AM05 gives FeLuTe3 (Pm-3m) (on the lattice of LaFeTe3) (remark: doubtful) a net magnetic moment of 0.6 μB/atom. PBE+D3(BJ) predicts that ordered GaSe0.75S0.25 (P3m1) has a density of 4.781 g/cm³, a mean distance to the nearest neighbour of 2.435 Å, a lattice constant a of 3.726 Å, a lattice constant c of 15.83 Å and a mean distance from the Ga site to its 4 nearest neighbours of 2.443 Å. EAM (force field) gives Co2FeNi (P2/m) (remark: without LO-TO splitting) a highest zone-center phonon frequency of 313 cm-1. PBEsol gives GeSi3Sn2 (Imm2) (+1% uniaxial strain along [010]) a longest distance from Si to its first shell of neighbours of 2.585 Å and a mean transverse strain of -0.233 %. PBE gives GeO6Ti2 (C222) (remark: doubtful) a hole mass (harmonic mean over directions) of 2.336 m_e. r2SCAN gives 4H-Au (P63/mmc) a lowest optical phonon at the zone centre (negative if imaginary) of 23.60 cm⁻¹. TPSS predicts that HfZr3O8 (Immm) has a computed smallest direct gap of 3.755 eV. Vashishta (force field) predicts that beta-tridymite O2Si (P63/mmc) (+2.4% biaxial strain in the (0001) plane) has an energy relative to the unstrained cell of 5.521 meV/atom and a mean in-plane stress, positive in tension of 2.053 GPa. Experimentally, unstrained LaMnSi2 (TbFeSi2 type, Cmcm) has an ordered moment of 2.07 μB (for Mn, neutron diffraction). PBEsol predicts that LaMnSi2 (Cmcm) (-1% biaxial strain in the (100) plane) has a density of states within about 0.2 eV of the Fermi level of 0.452 states/eV per atom, a spin polarisation near the Fermi level of -22.00 %, a largest spin moment on one atom of 1.819 μB, an energy relative to the unstrained cell of 2.340 meV/atom and a mean in-plane stress, positive in tension of -2.020 GPa. PET-OMAD-S (machine-learned potential) predicts that TaReS2Te2 (P3m1) (remark: doubtful: it includes the strain energy of another functional's geometry) has a formation energy of -0.4 eV/atom. PBEsol gives O8ScTa2Y (P2) (+1.5% biaxial strain in the (001) plane) (remark: doubtful) a mean electron effective mass of 1.97 m_e. r²SCAN+rVV10 predicts that ordered GaTe0.5Se0.5 (P-3m1) (remark: without LO-TO splitting) has a highest zone-center phonon frequency of 297 cm-1. PBEsol predicts that hcp Mg (+2.25% uniaxial strain along [11-20], other dimensions held) has a lowest optical phonon at the zone centre (negative if imaginary) of 124.8 cm⁻¹. LDA predicts that cubic CaO3Sn has a computed smallest direct gap of 3.018 eV. r²SCAN+D3(BJ) gives NbSSe (P-3m1) a computed band gap of 0.0 eV. MACE-MPA-0 (machine-learned potential) predicts that MoS8Sn3 (R-3m) (-3.6% biaxial strain in the (11-20) plane) has a volume of 22 Å³/atom. PBEsol gives GeMg2O6Sn (Cm) (-0.8% biaxial strain in the (100) plane) a computed smallest direct gap of 0.599 eV. r2SCAN gives Li5CrGe2O8 (C2) a net magnetic moment of 0.2 μB/atom. PBE0 predicts that a sheet of Ga6SSe2Te3 (+1.5% uniaxial strain along a shortest lattice vector) (remark: doubtful) has an ionization energy of 6.3 eV. When HgO (Pnma) is measured, the band gap is 2.2 eV. HSE06 gives cinnabar-type HgO (P3121) a computed band gap of 2.3 eV. PBE+D4 predicts that AgAl (C2/m) (-0.5% biaxial strain in the (100) plane) has a density of states within about 0.2 eV of the Fermi level of 0.360 states/eV per atom, a mean Fermi velocity of 9.300 10⁵ m/s, an energy relative to the unstrained cell of 0.308 meV/atom and a mean in-plane stress, positive in tension of -0.498 GPa. PBE gives HIKLi (P4mm) (+1.5% biaxial strain in the (100) plane) (remark: doubtful) a hole mass (harmonic mean over directions) of 0.707 m_e. SevenNet-l3i5 (machine-learned potential) predicts that AsKZn (F-43m) (remark: doubtful: the cell is unstable against strain in DFT) has an elastic constant C11 of 66.32 GPa, an elastic constant C12 of 19.70 GPa and an elastic constant C44 of -60.64 GPa. PBEsol predicts that a sheet of HfS2Se2Sn (-3% uniaxial strain in its plane, at right angles to a shortest lattice vector) has an energy relative to the unstrained cell of 6.184 meV/atom and a uniaxial stress, positive in tension of -1.411 N/m. PBEsol predicts that ordered In0.6Ga0.4P (R3m) has a lattice constant a of 4.030 Å, a lattice constant c of 49.59 Å, a density of 4.563 g/cm³ and a mean distance to the nearest neighbour of 2.438 Å. PBE gives PbSi2 (C2/m) (+0.8% biaxial strain in the (001) plane) a volume of 27 Å³/atom. Experimentally, AlN (P63mc) has a longitudinal speed of sound of 10400 m/s (single crystal, thickness extensional mode), a transverse speed of sound of 6333 m/s (wurtzite) and a Debye temperature of 950 K (wurtzite, 0 K, calorimetric). PW91 predicts that wurtzite AlN has a longitudinal speed of sound in a polycrystal of 10.58 km/s, a transverse speed of sound in a polycrystal of 6.183 km/s and an elastic Debye temperature of 928.7 K. PBE gives CdTe3Zn2 (Imm2) a computed smallest direct gap of 0.821 eV. PBEsol gives CCdO (I212121) (+3% biaxial strain in the (001) plane, other dimensions held) a density of states within about 0.2 eV of the Fermi level of 0.074 states/eV per atom, an energy relative to the unstrained cell of 4.272 meV/atom and a mean in-plane stress, positive in tension of 1.506 GPa. PBEsol predicts that CuIn2O4 (I4/mmm) has a density of states within about 0.2 eV of the Fermi level of 0.105 states/eV per atom. Measurements on GeSe (Pnma) find a density of 5.6 g/cm³ and a = 10.82, b = 3.85, c = 4.4 Å (diffraction, on the paper's own axes). rev-vdW-DF2 gives orthorhombic GeSe a density of 5.359 g/cm³, a mean distance to the nearest neighbour of 2.588 Å, a lattice constant a of 11.02 Å, a lattice constant b of 3.893 Å, a lattice constant c of 4.381 Å and a mean distance from the Se site to its 3 nearest neighbours of 2.604 Å. MACE-MPA-0 (machine-learned potential) gives CGe4Si5 (Imm2) (+1.5% biaxial strain in the (001) plane) (remark: without LO-TO splitting) a highest zone-center phonon frequency of 503 cm-1.